TaN [P-62m] (-3% biaxial strain in the (0001) plane) was studied in AM05 (remark: doubtful), where its DOS within ~0.2 eV of E_F equals 0.095 states/eV per atom.
Within PET-OMAD-S (machine-learned potential), trigonal Sn3SeTe2 [P-3m1] (+2.4% biaxial strain parallel to (0001)) is found to have a frequency of the lowest Γ-point optical mode (negative values denote imaginary frequencies) of -27.58 cm⁻¹.
Within DFT (PBEsol), ThCr2Si2-type BaFe2As2 (+1.2% biaxial strain parallel to (001)) is found to have a DOS within ~0.2 eV of E_F of 0.623 states/eV per atom, an elastic strain energy of 1.874 meV/atom and a ⟨σ_∥⟩ (tension positive) of 1.493 GPa.
Ta2Nb3C2N3 [Amm2] was studied in DFT-LDA, where its calculated energy band gap equals 0.0 eV.
ZrTi2PtSi4 [Pm] (-0.5% biaxial strain in the (001) plane) was studied in DFT (PBEsol), where its volume per atom equals 15 Å^3/atom.
In experiments on SiC (3C, F-43m) at ambient pressure, the smallest direct gap is 6.0 eV (298 K). Within DFT (PBE), 4H-SiC [P63mc] (at 5 GPa) is found to have a calculated minimum direct band gap of 3.363 eV.
Within DFT (PBEsol), PtPdZn2 [Pmmm] (+1% biaxial strain in the (001) plane) is found to have a DOS at the Fermi level of 0.201 states/eV per atom, a mean Fermi velocity ⟨v_F⟩ of 11.08 10⁵ m/s, an elastic strain energy of 2.466 meV/atom and a ⟨σ_∥⟩ (tension positive) of 2.982 GPa.
LiGaO2 [P4/mmm] (+0.8% uniaxial strain along [001]) was studied in DFT-LDA, where its effective mass of electrons equals 0.20 m₀.
Within SevenNet-l3i5+D3(BJ) (machine-learned potential), tetragonal LaYAl2O6 [P4/mmm] is found to have an enthalpy of formation of -3.4 eV/atom.
rhombohedral ScVAs2 [R-3m] (-1.6% biaxial strain parallel to (0001)) was studied in DFT (PBEsol), where its net spin moment equals 0.4 μB per atom.
tetragonal PbSnCdSe3 [I4mm] (at 4 GPa) was studied in PET-MAD-S 1.6 (machine-learned potential), where its volume per atom equals 25 Å^3/atom.
trigonal HgMg2Te3 [P3m1] was studied in DFT (PBEsol), where its orientationally averaged effective hole mass (harmonic average) equals 0.148 m₀, its Hill-averaged shear modulus G_H equals 12.31 GPa, its VRH-averaged elastic modulus E equals 33.34 GPa, its C11 equals 59.34 GPa and its C12 equals 30.65 GPa.
Ge3Si3N8 [Imm2] (+1% biaxial strain in the (001) plane) was studied in DFT (PBE), where its a equals 5.736 Å, its lattice constant b equals 5.760 Å, its lattice parameter c equals 7.990 Å, its mass per unit volume equals 5.210 g cm⁻³, its average nearest-neighbour interatomic distance equals 1.876 Å and its min. Ge–1NN distance equals 1.877 Å.
In experiments on GaP0.25As0.75 (alloy, F-43m), the band gap is 1.72 eV (film, photoluminescence). Within GW (G0W0 from PBE), orthorhombic ordered GaP0.25As0.75 [Amm2] (+3% biaxial strain parallel to (001)) is found to have a calculated minimum direct band gap of 1.017 eV.
Within r2SCAN meta-GGA, monoclinic Mn2YNbO6 [Cc] is found to have an enthalpy of formation of -2.8 eV/atom.
Within PBE+D3(BJ), HfZrTiSe6 [R3] is found to have an enthalpy of formation of -1.3 eV/atom.